First-principles data

La2Ag3Pd3Al4 (Amm2, no. 38) ((100)-plane biaxial strain: -2.4%) was studied in r2SCAN meta-GGA, where its volume equals 18.7 A^3/atom. Within DFT (PBE), V3InO6 (R3, no. 146) (ferromagnetic) is found to have a volume of 23.0 A^3/atom. In experiments on unstrained LaAlO3 (Pm-3m), the volume is 11.11 Å³/atom (diffraction). cubic LaAlO3 (Pm-3m, no. 221) (ε_[111] = +3%, uniaxial) was studied in DFT-LDA, where its volume equals 10.7 A^3/atom. As measured, unstrained Li8GeO6 (P63cm) has a volume of 9.37 Å³/atom (diffraction). Li8GeO6 (P6_3cm, no. 185) (ε_[1-100] = +0.5%, uniaxial) was studied in DFT (PBEsol), where its volume equals 9.3 A^3/atom. Within r2SCAN+rVV10, LuBaPI2 (P-6m2, no. 187) (6 GPa) is found to have a volume of 36.0 A^3/atom. TaMoS2Se2 (P-6m2) was studied in PBE+D3(BJ), where its volume equals 19.3 A^3/atom. TaSnS4 (P2/m, no. 10) was studied in rev-vdW-DF2, where its volume equals 22.1 A^3/atom. Within MEAM (force field), MnFe5Co (Cm, no. 8) ((100)-plane biaxial strain: +0.5%) is found to have a volume of 11.8 A^3/atom. Within PET-OMat-S (machine-learned potential), TaVMo2P4 (Pmm2, no. 25) is found to have a volume of 14.6 A^3/atom. ordered Mg0.5Hg0.5Se (P4/mmm, no. 123) (1.5 GPa) was studied in DFT (PBE), where its volume equals 22.4 A^3/atom. Within r2SCAN+rVV10, W2Mo2Se3Te5 (Pm, no. 6) (ε_[010] = +1.5%, uniaxial) is found to have a volume of 24.4 A^3/atom. As measured, unstrained MgTe (P63mc) has a volume of 33.00 Å³/atom (diffraction). B1 MgTe (ε_[111] = +2%, uniaxial) was studied in PET-OMAD-S+D3(BJ) (machine-learned potential), where its volume equals 24.7 A^3/atom. ordered Hf0.5Ti0.5O2 (Pc, no. 7) ((001)-plane biaxial strain: -0.5%) was studied in DFT (PBE), where its volume equals 11.0 A^3/atom. WSTe (Cm) (-2.4% uniaxial strain along [100]) was studied in PET-OMAD-S+D3(BJ) (machine-learned potential), where its volume equals 19.9 A^3/atom. Within CHGNet 0.3.0 (machine-learned potential), Al2PSb (P3m1) (-2% uniaxial strain along [11-20]) is found to have a volume of 24.4 A^3/atom. Within MACE-MPA-0 (machine-learned potential), Co4NiSi10 (C2/m, no. 12) is found to have a volume of 13.0 A^3/atom.